Simulation summary

Crystal	Symmetry	System	Functional	Remark	Result	experiment
NbIrCo2	P4/mmm	+1.6% biaxial strain in the (110) plane	GGA-PBEsol	-	calculated VBM–CBM gap 0.00 eV	-
tetragonal BeCN$_{2}$	I$\bar{4}$m2	at 2.5 GPa	HSE	-	calculated VBM–CBM gap 5.00 eV	-
KAlSe2	I-42d	-	DSH	-	calculated direct gap E$_{g}$,dir 4.580 eV	-
monoclinic MgCd$_{2}$C$_{3}$N$_{6}$	C2/m	-	GGA-PBEsol	-	bulk elastic modulus 99 GPa	-
orthorhombic Cd$_{2}$Mg$_{2}$S$_{3}$Se	Pmm2	-	mBJ	-	electron band mass 0.28 mₑ	-
monoclinic LiCuGa$_{2}$Se$_{2}$S$_{2}$	C2	-	TM	-	calculated VBM–CBM gap 1.05 eV	-
rhombohedral Nb$_{2}$W$_{3}$	R$\bar{3}$m	-	r²SCAN	-	density of states N(E) averaged over approximately E$_{F}$ ± 0.2 eV 0.486 states/eV per atom	-
cubic TiRuRhGe	F$\bar{4}$3m	-	HSE	-	density of states N(E) averaged over approximately E$_{F}$ ± 0.2 eV 0.925 states/eV per atom; ⟨v$_{F}$⟩ 2.231 10⁵ m/s	-
ferroelectric LiNbO$_{3}$	R3c	ε$_{biax}$ = +0.5% in the (0001) plane	PET-OMat-S+D3(BJ) (machine-learned potential)	-	atomic volume 10.8 Å³ per atom	unstrained LiNbO3 (R3c): volume 10.55 Å³/atom (diffraction)
tetragonal ScAsS	P4/nmm	-	HSE	-	formation energy -1.51 eV/atom	-
Ba3SiO5	I4/mcm	-	MACE-MPA-0 (machine-learned potential)	-	formation energy -3.00 eV/atom	-
triclinic Al$_{2}$SeSBr$_{2}$	P$\bar{1}$	-	DFT-LDA	doubtful: it relaxed to a cell whose proportions differ from the given one's by over 8%; without LO-TO splitting	top zone-centre optical mode 487 cm-1	-
tetragonal TiSb$_{2}$	P4/nmm	-	TPSS	-	atomic volume 22.4 Å³ per atom	TiSb2 (I4/mcm): volume 21.51 Å³/atom (293 K, diffraction)
Cs2Cd2BrCl5	Cm	-	GGA-PBEsol	-	reciprocal of the direction-averaged inverse hole effective mass 2.515 mₑ; Voigt–Reuss–Hill shear modulus 10.29 GPa; VRH-averaged elastic modulus E 27.28 GPa; ν (Hill average) 0.326; aggregate compressional wave velocity V$_{P}$ 3.052 km s⁻¹	-
rhombohedral Mg$_{2}$Hg$_{2}$ZnSe$_{5}$	R3m	-	PET-OMat-S (machine-learned potential)	-	bulk elastic modulus 45 GPa	-
tetragonal ZrTiCo$_{6}$Al$_{4}$	I4/mmm	-	PET-OMat-S (machine-learned potential)	-	Voigt–Reuss–Hill shear modulus 39.87 GPa; VRH-averaged elastic modulus E 109.0 GPa; frequency of the highest optical mode at Γ in the computed cell 357.1 cm-1; ΔE$_{mix}$ vs. P4/mmm TiCo$_{3}$Al$_{2}$ and P4/mmm ZrCo$_{3}$Al$_{2}$ 15.83 meV/atom; ν (Hill average) 0.367; aggregate compressional wave velocity V$_{P}$ 5.382 km s⁻¹	-